Calculated properties

vdW-DF predicts that a neutral Se-on-Cu antisite in a sheet of Cu2Sb2Se5 (36-atom cell) (remark: doubtful) has an electron work function of 5.46 eV.

AM05 gives a (0001) slab of ScVO3 (R-3, #148) (slab thickness = 9.3 Å) a magnetization M of 0.40 Bohr magnetons per atom.

HSE06+D3(BJ) predicts that an ultrathin sheet of Nb2Mo3S7Se3 (Cm, #8) (1 monolayer) (remark: doubtful) has an ionization potential (IP) of 6.34 eV.

As measured, YF3 (Pnma) has a volume of 11.96 Å³/atom (diffraction). r2SCAN+SOC predicts that YF3 (P-3c1) has an atomic volume of 11.5 Å^3/atom.

HSE06 hybrid DFT gives SnPtO4 (Cmmm, #65) a calculated band-gap energy of 1.44 eV.

HSE06 hybrid DFT predicts that Sc_Ti in TiTaAl4 (Cmcm, #63) (site fraction 1/6) has a substitutional energy of -0.09 eV.

GGA-PBEsol predicts that Te substituting for Cl in FrCdCl3 (P63/mmc) (1 in 18) has a total spin moment ms of the cell of 0.999 μ_B and a largest local magnetic moment (spin contribution) of 0.430 μ_B.

PET-OMAD-S (machine-learned potential) gives V_Sr⁰ in SrZnSb2 (I4/mmm, #139) (supercell size: 40 atoms, reference: pure elements) a formation enthalpy of 3.06 eV.

PBEsol+DMFT predicts that a (101) slab of Cs2VCl4Br2 (I4/mmm, #139) (slab thickness = 11.9 Å) has a maximum dynamically screened moment of a d shell in the paramagnetic state of 1.102 μ_B and a largest instantaneous d-shell magnetic moment of 1.698 μ_B.

r2SCAN meta-GGA gives Ga4AlP3As2 (R3m) a ΔEf of -0.53 eV per atom.

HSE06 hybrid DFT predicts that rock-salt GaP (Fm-3m) (remark: doubtful: the k-mesh, or the interpolation on it, may be too coarse) has a density of states within about 0.4 eV of the Fermi energy of 0.416 states/eV per atom.

GGA-PBEsol gives Ag_Au (4-fold site) in BaAu3Ge (C2/m, #12) (site fraction 1/18) a density of states within about 0.4 eV of the Fermi energy of 0.379 states/eV per atom.

HSE12 predicts that a (110) slab of MoNiAu2 (P4mm, #99) (slab thickness = 7.8 Å) has a calculated band-gap energy of 0.00 eV.

In the lab, AgIn2 (I4/mcm) shows a = 6.87, c = 5.6 Å (γ, CuAl2 type (C16)). GGA-PBEsol gives φ-AgIn2 (remark: doubtful: the k-mesh, or the interpolation on it, may be too coarse) a unit cell dimension a of 6.771 Å and a unit-cell edge length c of 5.697 Å.

revM11 predicts that CsTe4 (P2_1/c, #14) has a calculated widest DOS gap near the Fermi level EF of 5.200 eV and a calculated ε(lowest unoccupied) − ε(highest occupied) of 5.200 eV.

r2SCAN meta-GGA predicts that O_i⁰ in HfZr2N (Immm, #71) (36-atom supercell) has a maximum host-atom displacement of 0.094 Å.